{"compound": "1T-tantalum diselenide", "space_group": "P-3m1", "method": "PBE+D3(BJ)", "lattice constant a [Å]": 3.438, "lattice constant c [Å]": 6.127, "density [g/cm³]": 8.971, "mean distance to the nearest neighbour [Å]": 2.594, "shortest distance from Ta to its first shell of neighbours [Å]": 2.594, "longest distance from Ta to its first shell of neighbours [Å]": 2.594, "experiment": "a = 3.477, c = 6.272 Å (1T), density 8.569 g/cm³ (1T)"}
{"compound": "ordered W0.5Mo0.5Te2", "system": "free-standing 2D crystal", "method": "DFT-PBEsol", "ionization potential [eV]": 4.87}
{"compound": "titanium monocarbide", "space_group": "P6_3/mmc", "method": "PW91", "calculated band gap [eV]": 0.00}
{"compound": "InBAlN3", "space_group": "P21", "system": "-2.4% uniaxial strain along [010]", "method": "MACE-MPA-0 (machine-learned potential)", "energy relative to the unstrained cell [meV/atom]": 3.933, "uniaxial stress, positive in tension [GPa]": -5.231}
{"compound": "ordered Si0.5Ge0.5", "space_group": "Pmm2", "system": "+1.5% isotropic strain within the (001) plane", "method": "DFT (LDA)", "lowest optical phonon at the zone centre (negative if imaginary) [cm⁻¹]": 73.54}
{"compound": "YLaAl2O6", "space_group": "R3", "system": "on the lattice of YLuAl2O6", "method": "DFT-PBEsol", "mean electron mass [electron masses]": 0.81}
{"compound": "Ge3C2Si", "space_group": "P63/mmc", "method": "SevenNet-l3i5 (machine-learned potential)", "lowest optical phonon at the zone centre (negative if imaginary) [cm⁻¹]": -154.0}
{"compound": "Mg2Se3Sn", "space_group": "P-3m1", "method": "DFT (LDA)", "energy of formation [eV per atom]": -0.97}
{"compound": "iron diantimonide", "space_group": "Pnnm", "system": "-0.75% isotropic strain within the (010) plane", "method": "DFT-PBEsol", "lattice constant a [Å]": 5.732, "lattice constant b [Å]": 6.447, "lattice constant c [Å]": 3.095, "density [g/cm³]": 8.693, "mean distance to the nearest neighbour [Å]": 2.522, "shortest distance from Sb to its first shell of neighbours [Å]": 2.522, "experiment": "FeSb2 (Pnnm): a = 5.833, b = 6.538, c = 3.197 Å (diffraction, on the paper's own axes); unstrained FeSb2 (seinajokite, marcasite type, Pnnm): density 8.27 g/cm³"}
{"compound": "BaFeO3", "space_group": "Pm-3m", "system": "under +0.75% shear between [001] and [110]", "method": "DFT-PBE", "net moment [μB per atom]": 0.72, "experiment": "unstrained BaFeO3 (cubic perovskite, Pm-3m): saturation moment per atom 0.7 μB (powder, in a saturating field, magnetisation)"}
{"compound": "BTO", "space_group": "Amm2", "system": "uniaxial [010] strain of +1.5%", "method": "rigid-ion Morse (force field)", "remark": "doubtful", "energy relative to the unstrained cell [meV/atom]": 2.017, "uniaxial stress, positive in tension [GPa]": 3.313}
{"compound": "Cu2Ir", "space_group": "I4/mmm", "system": "-1.5% isotropic strain within the (110) plane", "method": "CHGNet 0.3.0 (machine-learned potential)", "energy relative to the unstrained cell [meV/atom]": 2.933, "mean in-plane stress, positive in tension [GPa]": -2.539}
{"compound": "GaIn2S3Se", "space_group": "P3m1", "system": "uniaxial [11-20] strain of +1.5%", "method": "r²SCAN+D3(BJ)", "density of states within about 0.2 eV of the Fermi level [states/eV per atom]": 0.432, "energy relative to the unstrained cell [meV/atom]": 0.325, "uniaxial stress, positive in tension [GPa]": 0.508}
{"compound": "Pb3CdSn2S6", "space_group": "Cmmm", "system": "+0.75% biaxial strain in the (100) plane", "method": "DFT-r2SCAN", "remark": "doubtful: the average over energy may be far from the value at the Fermi level itself, and can even change the other way", "density of states within about 0.4 eV of the Fermi level [states/eV per atom]": 0.024}
{"compound": "AuSSbSe", "space_group": "Amm2", "system": "pressurized to 1 GPa", "method": "DFT (LDA)", "density of states within about 0.2 eV of the Fermi level [states/eV per atom]": 0.244, "mean Fermi velocity [10⁵ m/s]": 8.072}
{"compound": "F6GaLiPd", "space_group": "P-31c", "method": "DFT-r2SCAN", "lattice constant a [Å]": 5.066, "lattice constant c [Å]": 9.166, "density [g/cm³]": 4.843, "mean distance to the nearest neighbour [Å]": 1.942, "shortest distance from Li to its first shell of neighbours [Å]": 1.985, "longest distance from Li to its first shell of neighbours [Å]": 1.985, "experiment": "a = 5.057, c = 9.237 Å (single crystal, single-crystal four-circle diffractometry)"}
{"compound": "ordered Hf0.75Zr0.25O2", "space_group": "Amm2", "method": "DFT-HSE06", "calculated band gap [eV]": 6.10}
{"compound": "CoGa3", "space_group": "P42/mnm", "system": "-1.5% uniaxial strain along [001], other dimensions held", "method": "DFT-r2SCAN", "remark": "doubtful: the average over energy may be far from the value at the Fermi level itself, and can even change the other way", "density of states within about 0.4 eV of the Fermi level [states/eV per atom]": 0.292}
{"compound": "CN2Ti3", "space_group": "C2/m", "method": "DFT-PBEsol", "volume [Å³ per atom]": 9.5}
{"compound": "Hf2O8TiZr", "space_group": "Cm", "method": "DFT-PBEsol", "hole mass (harmonic mean over directions) [m_e]": 2.905}
{"compound": "AsMg3P", "space_group": "Pmm2", "system": "+3% isotropic strain within the (001) plane", "method": "DFT-PBEsol", "remark": "doubtful", "mean electronic relative permittivity": 8.438}
{"compound": "BiSbSe3", "space_group": "C2/m", "method": "PET-OMat-S+D3(BJ) (machine-learned potential)", "shear modulus (Hill average) [GPa]": 19.70, "Young's modulus (Hill average) [GPa]": 50.39}
{"compound": "BiLiS6Zr2", "space_group": "Pmm2", "method": "DFT-PBEsol", "hole mass (harmonic mean over directions) [m_e]": 1.087}
{"compound": "WHfS3Te", "space_group": "P3m1", "method": "AM05", "density of states within about 0.2 eV of the Fermi level [states/eV per atom]": 0.407}
{"compound": "ordered W0.5Mo0.5S2", "space_group": "P-6m2", "system": "+2% isotropic strain within the (0001) plane", "method": "PBE+D3(BJ)", "static permittivity": 12.6}
{"compound": "B4NbTi3", "space_group": "Pm", "system": "-3.6% isotropic strain within the (010) plane", "method": "DFT-PBE", "lattice constant a [Å]": 4.447, "lattice constant b [Å]": 3.117, "lattice constant c [Å]": 5.917, "density [g/cm³]": 5.664, "mean distance to the nearest neighbour [Å]": 2.077, "shortest distance from Nb to its first shell of neighbours [Å]": 2.330}
{"compound": "hexagonal tungsten carbide", "system": "-1% isotropic strain within the (0001) plane", "method": "DFT-r2SCAN", "density of states within about 0.2 eV of the Fermi level [states/eV per atom]": 0.146}
{"compound": "ordered Sc0.5Al0.5N", "space_group": "Fd-3m", "method": "DFT-PBEsol", "density [g/cm³]": 4.261, "mean distance to the nearest neighbour [Å]": 2.110, "lattice constant a [Å]": 8.542}
{"compound": "N3RuTiZr", "space_group": "P3m1", "method": "DFT (LDA)", "density of states within about 0.2 eV of the Fermi level [states/eV per atom]": 0.387}
{"compound": "C2SiW", "space_group": "P3m1", "method": "PET-OMat-S (machine-learned potential)", "energy of formation [eV per atom]": 0.22}
{"compound": "Au10CdSn", "space_group": "C2", "system": "(001) biaxial strain, ε∥ = +1.5%, ε⊥ = 0", "method": "DFT-PBEsol", "density of states within about 0.4 eV of the Fermi level [states/eV per atom]": 0.290, "energy relative to the unstrained cell [meV/atom]": 7.030, "mean in-plane stress, positive in tension [GPa]": 4.231}
{"compound": "CCo4La", "space_group": "P6/mmm", "method": "DFT-PBE", "volume [Å³ per atom]": 12.7}